Compound	Symmetry	Functional	Remark	Result	experiment
LiZnF3	R3c	HSE06 hybrid DFT	-	computed smallest direct gap 7.03 eV; computed band gap in the presence of spin-orbit coupling 7.01 eV	-
Pr2Nb2O7Cl2	C2/m	HSE06 hybrid DFT	4f levels left out	computed smallest direct gap 4.04 eV	-
Mn3O2F6	P-1	HSE06 hybrid DFT	-	computed smallest direct gap 1.64 eV	-
BaTh(PO4)2	C2	r2SCAN meta-GGA	-	computed smallest direct gap 5.68 eV; computed band gap in the presence of spin-orbit coupling 5.48 eV	-
Na3ZnF6	P21/c	HSE06 hybrid DFT	-	computed smallest direct gap 1.30 eV	-
Ag6Se2ClF	R3	r2SCAN meta-GGA	-	computed smallest direct gap 1.13 eV	-
Ba3Ge6O9N4	P3	HSE06 hybrid DFT	-	computed smallest direct gap 4.87 eV; computed band gap in the presence of spin-orbit coupling 4.76 eV	-
Cr2VS4	C2/m	HSE06 hybrid DFT	-	computed smallest direct gap 1.68 eV	-
CrNpOS2	C2/m	HSE06 hybrid DFT	-	computed smallest direct gap 1.01 eV	-
CaIrVO6	C2/c	HSE06 hybrid DFT	-	computed smallest direct gap 1.99 eV	-
Ra2LaCu2CoO7	Pmmm	HSE06 hybrid DFT	-	computed smallest direct gap 1.62 eV; computed band gap in the presence of spin-orbit coupling 1.60 eV	-
CsTi3Si2O(PO4)6	C2/c	r2SCAN+U	-	computed smallest direct gap 0.61 eV	-
β-Zr2N2S	-	GW (G₀W₀@r2SCAN)	-	computed smallest direct gap 2.60 eV; Z factor at the valence band edge 0.77; QP weight at the CBM 0.80; computed band gap in the presence of spin-orbit coupling 1.50 eV; computed direct band gap with SOC 2.59 eV	Zr2N2S (P63/mmc): optical gap 2.9 eV (film, nanostructure, 99 nm, ellipsometry)
Gd3Y13O24	P1	HSE06 hybrid DFT	-	computed smallest direct gap 5.54 eV	-
Li3Cu2F7	Cmc2_1	HSE06 hybrid DFT	-	computed smallest direct gap 4.61 eV	-
HgCdSe2	P-4m2	HSE06 hybrid DFT	-	computed smallest direct gap 0.64 eV; computed band gap in the presence of spin-orbit coupling 0.52 eV; computed direct band gap with SOC 0.52 eV	-
PmPaSe4	C2/m	HSE06 hybrid DFT	4f levels left out	computed smallest direct gap 1.93 eV; computed band gap in the presence of spin-orbit coupling 1.58 eV; computed direct band gap with SOC 1.74 eV	-
RbNa2InF6	R3	HSE06 hybrid DFT	-	computed smallest direct gap 7.36 eV; computed band gap in the presence of spin-orbit coupling 7.29 eV	-
RbCr(C2O4)2·2H2O	C2/m	HSE06 hybrid DFT	-	computed smallest direct gap 5.13 eV	-
sodium trimetaphosphate (NaPO3)	-	r2SCAN meta-GGA	-	computed smallest direct gap 6.01 eV	-
Na4Al3Ta(PO4)6	P1	r2SCAN meta-GGA	-	computed smallest direct gap 4.13 eV; computed band gap in the presence of spin-orbit coupling 4.06 eV	-
TiCoCuSn	F-43m	r2SCAN meta-GGA	-	computed smallest direct gap 0.32 eV; computed band gap in the presence of spin-orbit coupling 0.13 eV	-
C13H22O2	P2_1	HSE06 hybrid DFT	-	computed smallest direct gap 6.06 eV; computed band gap in the presence of spin-orbit coupling 6.06 eV	-
CsSbCl6	C2/c	r2SCAN+rVV10	-	computed smallest direct gap 2.51 eV; computed band gap in the presence of spin-orbit coupling 2.51 eV	-
Cs3VO2S2	Imm2	HSE06 hybrid DFT	-	computed smallest direct gap 3.52 eV; computed band gap in the presence of spin-orbit coupling 3.46 eV	-
HfS2	Fd-3m	HSE06 hybrid DFT	-	computed smallest direct gap 1.43 eV; computed band gap in the presence of spin-orbit coupling 1.37 eV; computed direct band gap with SOC 1.37 eV	HfS2 (1T octahedral layered, P-3m1): band gap 1.96 eV
Rb2Cu2ThS4	C2/m	r2SCAN meta-GGA	-	computed smallest direct gap 1.31 eV; computed band gap in the presence of spin-orbit coupling 1.30 eV	-
Tl2AgICl6	C2/m	HSE06 hybrid DFT	-	computed smallest direct gap 1.67 eV; computed band gap in the presence of spin-orbit coupling 1.55 eV; computed direct band gap with SOC 1.59 eV	-
KTlSiSeS2	C2/m	r2SCAN+rVV10	-	computed smallest direct gap 2.59 eV; computed band gap in the presence of spin-orbit coupling 2.20 eV	-
C15H18BrNO4S	P2_1	HSE06 hybrid DFT	-	computed smallest direct gap 4.93 eV; computed band gap in the presence of spin-orbit coupling 4.77 eV	-
KAlCr2O8	P-3m1	HSE06 hybrid DFT	-	computed smallest direct gap 3.64 eV; computed band gap in the presence of spin-orbit coupling 3.64 eV	-
LiCoP2O7	P1	r2SCAN+U	-	computed smallest direct gap 1.68 eV	-